First-principles data

| crystal | space group | functional | result | expt. |
|---|---|---|---|---|
| hexagonal palladium silicide | - | vdW-DF-cx | lattice parameter a 6.476 Å; c 3.471 Å | a = 6.49, c = 3.45 Å (C22 type) |
| Bi$_2$Fe$_4$O$_9$ | Pbam, orthorhombic | PBE | lattice parameter a 8.045 Å; lattice parameter b 8.593 Å; c 6.060 Å | a = 7.975, b = 8.441, c = 6.004 Å (orthorhombic Pbam, 200 K, neutron powder diffraction, on the paper's own axes) |
| LiNb$_3$O$_8$ (lithium triniobate) | P2$_1$/c, monoclinic | HSEsol | lattice parameter a 7.410 Å; lattice parameter b 4.983 Å; c 15.183 Å; unit cell parameter beta 107.48 degrees | a = 7.459, b = 5.034, c = 15.27 Å (crystal structure determination, on the paper's own axes) |
| CsTbCdSe$_3$ | Cmcm, orthorhombic | PBE+D3 | lattice parameter a 4.242 Å; lattice parameter b 15.871 Å; c 11.052 Å | a = 4.261, b = 15.832, c = 11.11 Å (153 K, diffraction, on the paper's own axes) |
| Pb5S2I6 | C2/m | r²SCAN+rVV10 | lattice parameter a 14.400 Å; lattice parameter b 4.451 Å; c 14.642 Å; unit cell parameter beta 98.04 degrees | a = 14.338, b = 4.437, c = 14.552 Å (single crystal, single-crystal X-ray diffraction, on the paper's own axes) |
| skutterudite Fe4CeP12 | - | optB88-vdW | lattice parameter a 7.829 Å | a = 7.792 Å (filled skutterudite, cubic, single crystal, 297 K, X-ray azimuthal scan of 002 reflection) |
| CsYZnSe$_3$ | Cmcm, orthorhombic | B3LYP | lattice parameter a 4.244 Å; lattice parameter b 16.500 Å; c 11.186 Å | a = 4.141, b = 15.815, c = 10.928 Å (153 K, diffraction, on the paper's own axes) |
| anti-CdI2-type tantalum hemicarbide | - | rev-vdW-DF2 | lattice parameter a 3.109 Å; c 4.941 Å | a = 3.104, c = 4.941 Å (Mo2C type, pseudohexagonal) |
| aluminate sodalite Ca$_4$Al$_6$WO$_{16}$ | I$\bar{4}$3m, cubic | r²SCANh | lattice parameter a 9.348 Å | a = 9.29 Å (diffraction) |
| LaV$_2$Al$_{20}$ | Fd$\bar{3}$m, cubic | PBE | lattice parameter a 14.596 Å | a = 14.622 Å (diffraction) |
| face-centered cubic iridium | - | vdW-DF2 | lattice parameter a 3.983 Å | a = 3.839 Å (fcc, synthetic) |
| CaSiN$_2$ (calcium silicon nitride) | Pbca, orthorhombic | OFR2 | lattice parameter a 5.106 Å; lattice parameter b 10.159 Å; c 14.824 Å | a = 5.123, b = 10.207, c = 14.823 Å (150 K, X-ray diffraction, on the paper's own axes) |
| tetragonal cadmium diphosphide | - | r²SCANh | lattice parameter a 5.309 Å; c 19.816 Å | a = 5.29, c = 19.74 Å (tetragonal, ZnP2 type) |
| Heusler Co2FeGe | Fm-3m | HSE06 | lattice parameter a 5.718 Å | a = 5.743 Å (powder X-ray diffraction) |
| rock-salt BaSe | Fm-3m | r²SCAN+rVV10 | lattice parameter a 6.608 Å | a = 6.6 Å |
| KClO$_4$ (potassium perchlorate) | Pnma, orthorhombic | PBEsol | lattice parameter a 8.844 Å; lattice parameter b 5.671 Å; c 7.278 Å | a = 8.768, b = 5.624, c = 7.204 Å (120 K, diffraction, on the paper's own axes) |